First-principles data

crystal	symmetry	system	lab value	method	average volume per atom [Å^3/atom]
orthorhombic Pt2Al	Pnma	under biaxial strain of +2.4% in the (010) plane	-	r2SCAN	14.9
Co2PtNi9	P4/mmm	-	-	MACE-MPA-0 (machine-learned potential)	11.4
trigonal ordered Hg0.375Zn0.625S0.75Se0.25	P3m1	under biaxial strain of -1.6% in the (0001) plane	-	r2SCAN	22.1
MnFe3	Pmmn	-	-	SevenNet-0 (machine-learned potential)	10.8
cubic Sc3SnO	Pm-3m	-	-	HSE06	17.4
orthorhombic MgSc3S	Cmcm	-	-	PBEsol	21.5
cubic NaPbRhH6	F-43m	-	-	PBEsol	10.9
tetragonal AgInGeSe4	I-4	-	-	HSE06	27.0
GdAu2Li	Fm-3m	-	-	r2SCAN	20.5
NiAs-type NbS	P6_3/mmc	-	volume = 15.42 Å³/atom (diffraction)	PET-OMat-S (machine-learned potential)	15.7
211 MAX phase V2AlC	-	-	-	PBEsol	11.8
cubic NaAg3HfTe4	P-43m	-	-	PBEsol	31.2